In the lab, unstrained GaSb (sphalerite, F-43m) shows a Young's modulus of 76 GPa and a Poisson's ratio of 0.3. In the lab, unstrained GaSb (zincblende, F-43m) shows a shear modulus of 35.4 GPa (isotropic polycrystal average). With PET-OMat-S (machine-learned potential), we obtain for GaSb (F-43m) (on the lattice of InSb) a G_VRH of 21.11 GPa, an E_VRH of 43.93 GPa, an elastic modulus C11 of 38.37 GPa, an elastic modulus C12 of 4.73 GPa, an elastic modulus C44 of 24.57 GPa and a Poisson's ratio (Voigt–Reuss–Hill average) of 0.041.
Calculations on PtPdCo2Si4 (Pm) with MACE-MPA-0 (machine-learned potential) yield a G_VRH of 78.94 GPa and an E_VRH of 206.9 GPa.
Calculations on chalcopyrite magnesium silicon phosphide with PBEsol yield a G_VRH of 32.04 GPa, an E_VRH of 84.24 GPa, an elastic modulus C11 of 123.8 GPa, an elastic modulus C12 of 54.76 GPa and an elastic modulus C13 of 65.46 GPa.
Calculations on Fe2Mo2NiSi4 (No. 156) with MACE-MPA-0 (machine-learned potential) yield a G_VRH of 37.97 GPa, an E_VRH of 105.7 GPa, an elastic modulus C11 of 211.8 GPa, an elastic modulus C12 of 135.7 GPa, an elastic modulus C13 of 139.3 GPa and an elastic modulus C33 of 220.0 GPa.
With MACE-MPA-0 (machine-learned potential), we obtain for Cu3NaOS (No. 160) a G_VRH of 4.89 GPa, an E_VRH of 14.17 GPa, an elastic modulus C11 of 48.87 GPa, an elastic modulus C12 of 39.97 GPa, an elastic modulus C13 of 43.07 GPa and an elastic modulus C33 of 62.07 GPa.
In experiments on ZrN (Fm-3m), the shear modulus is 153 GPa (rock salt, average shear modulus), the Young's modulus is 510 GPa (fcc), the C11 is 471 GPa (295 K, neutron scattering), the C12 is 88 GPa (295 K, neutron scattering), the C44 is 138 GPa (295 K, neutron scattering) and the Poisson's ratio is 0.26. Calculations on rock-salt ZrN (Fm-3m) with PET-MAD-S 1.6 (machine-learned potential) yield a G_VRH of 132.2 GPa, an E_VRH of 327.6 GPa, an elastic modulus C11 of 477.9 GPa, an elastic modulus C12 of 75.14 GPa, an elastic modulus C44 of 99.06 GPa and a Poisson's ratio (Voigt–Reuss–Hill average) of 0.239.
With MACE-MPA-0 (machine-learned potential), we obtain for AlGa2O6Sc (No. 8) a G_VRH of 72.24 GPa, an E_VRH of 187.1 GPa, a Poisson's ratio (Voigt–Reuss–Hill average) of 0.295, a longitudinal wave velocity of the polycrystalline aggregate of 7.408 km s⁻¹, a polycrystalline transverse sound velocity of 3.995 km s⁻¹ and a θD from elastic constants of 592.1 K.
Experimentally, Sn3N4 (γ, spinel, Fd-3m) has a shear modulus of 64 GPa (nanoindentation). With PBEsol, we obtain for tin nitride (No. 159) a G_VRH of 43.97 GPa, an E_VRH of 117.4 GPa, an elastic modulus C11 of 179.2 GPa, an elastic modulus C12 of 90.78 GPa and an elastic modulus C13 of 84.88 GPa.
With PET-OMat-S (machine-learned potential), we obtain for AuCu3-type LaPb3 a G_VRH of 17.79 GPa, an E_VRH of 47.06 GPa, an elastic modulus C11 of 64.54 GPa, an elastic modulus C12 of 34.15 GPa, an elastic modulus C44 of 19.76 GPa and a Poisson's ratio (Voigt–Reuss–Hill average) of 0.323.
Calculations on NiO2Zn (No. 8) with rigid-ion Morse (force field) (remark: not the ground state) yield a G_VRH of 35.69 GPa, an E_VRH of 99.11 GPa, a highest Gamma-point phonon wavenumber of the calculated cell of 661.5 cm⁻¹, a Poisson's ratio (Voigt–Reuss–Hill average) of 0.389, a longitudinal wave velocity of the polycrystalline aggregate of 5.962 km s⁻¹ and a polycrystalline transverse sound velocity of 2.546 km s⁻¹.
Calculations on As2Ca4Se (No. 187) with MACE-MPA-0 (machine-learned potential) yield a G_VRH of 12.40 GPa, an E_VRH of 33.38 GPa, an elastic modulus C11 of 51.89 GPa, an elastic modulus C12 of 35.17 GPa, an elastic modulus C13 of 17.99 GPa and an elastic modulus C33 of 79.36 GPa.
In experiments on Cu2S (phase not stated), the Debye temperature is 145 K. With r²SCAN+D3(BJ), we obtain for Cu2S (Cmcm) a G_VRH of 24.39 GPa, an E_VRH of 64.66 GPa, a Poisson's ratio (Voigt–Reuss–Hill average) of 0.326, a longitudinal wave velocity of the polycrystalline aggregate of 4.088 km s⁻¹, a polycrystalline transverse sound velocity of 2.079 km s⁻¹ and a θD from elastic constants of 277.5 K.
With PET-OMAD-S (machine-learned potential), we obtain for Al6TaTi (No. 12) a G_VRH of 86.35 GPa and an E_VRH of 206.0 GPa.
With PBEsol, we obtain for Al2As3Ga (No. 119) a G_VRH of 40.53 GPa and an E_VRH of 102.2 GPa.
Calculations on CsLiO (No. 63) with MACE-MPA-0 (machine-learned potential) (remark: doubtful: it relaxed to a cell whose proportions differ from the given one's by over 8%) yield a G_VRH of 4.68 GPa, an E_VRH of 12.70 GPa, a Poisson's ratio (Voigt–Reuss–Hill average) of 0.356, a longitudinal wave velocity of the polycrystalline aggregate of 2.553 km s⁻¹, a polycrystalline transverse sound velocity of 1.207 km s⁻¹ and a θD from elastic constants of 135.1 K.
Calculations on Al5Zn2 (No. 12) with MACE-MPA-0 (machine-learned potential) yield a G_VRH of 19.06 GPa, an E_VRH of 52.71 GPa, a Poisson's ratio (Voigt–Reuss–Hill average) of 0.382, a longitudinal wave velocity of the polycrystalline aggregate of 5.077 km s⁻¹, a polycrystalline transverse sound velocity of 2.216 km s⁻¹ and a θD from elastic constants of 294.2 K.
With MACE-MPA-0 (machine-learned potential), we obtain for In4O4SeTe (No. 12) a G_VRH of 25.76 GPa, an E_VRH of 69.04 GPa, a Poisson's ratio (Voigt–Reuss–Hill average) of 0.340, a longitudinal wave velocity of the polycrystalline aggregate of 4.137 km s⁻¹, a polycrystalline transverse sound velocity of 2.038 km s⁻¹ and a θD from elastic constants of 252.9 K.
Calculations on N6TiW5 (No. 12) with PET-OMat-S (machine-learned potential) yield a G_VRH of 93.96 GPa, an E_VRH of 253.7 GPa, a Poisson's ratio (Voigt–Reuss–Hill average) of 0.350, a longitudinal wave velocity of the polycrystalline aggregate of 5.487 km s⁻¹, a polycrystalline transverse sound velocity of 2.636 km s⁻¹ and a θD from elastic constants of 399.7 K.
With r2SCAN, we obtain for ZnHgSeTe (P3m1) (on the lattice of CdHgSeTe) (remark: doubtful) a G_VRH of 13.22 GPa, an E_VRH of 34.29 GPa, an elastic modulus C11 of 41.41 GPa, an elastic modulus C12 of 23.51 GPa, an elastic modulus C13 of 14.44 GPa and an elastic modulus C33 of 68.21 GPa.
With EAM (force field), we obtain for Fe3PtNi4 (P4/mmm) a G_VRH of 55.96 GPa, an E_VRH of 151.3 GPa, an elastic modulus C11 of 294.9 GPa, an elastic modulus C12 of 63.98 GPa, an elastic modulus C13 of 151.1 GPa and an elastic modulus C33 of 206.8 GPa.
Calculations on Co8GeSi7 (R3) with GFN1-xTB (tight binding) yield a G_VRH of 74.17 GPa, an E_VRH of 197.0 GPa, an elastic modulus C11 of 288.5 GPa, an elastic modulus C12 of 138.5 GPa, an elastic modulus C13 of 148.3 GPa and an elastic modulus C33 of 269.9 GPa.
Calculations on TaSiC2 (P63mc) with MACE-MPA-0 (machine-learned potential) yield a G_VRH of 49.43 GPa, an E_VRH of 134.9 GPa, an elastic modulus C11 of 244.8 GPa, an elastic modulus C12 of 108.1 GPa, an elastic modulus C13 of 139.3 GPa and an elastic modulus C33 of 225.2 GPa.
With MACE-MPA-0 (machine-learned potential), we obtain for Zn2TiSnO6 (C2/m) a G_VRH of 66.37 GPa and an E_VRH of 168.9 GPa.
Calculations on ordered InP0.2As0.8 (No. 160) with PBE+D4 (remark: doubtful) yield a G_VRH of 25.40 GPa, an E_VRH of 66.20 GPa, an elastic modulus C11 of 95.04 GPa, an elastic modulus C12 of 40.63 GPa, an elastic modulus C13 of 32.46 GPa and an elastic modulus C33 of 103.9 GPa.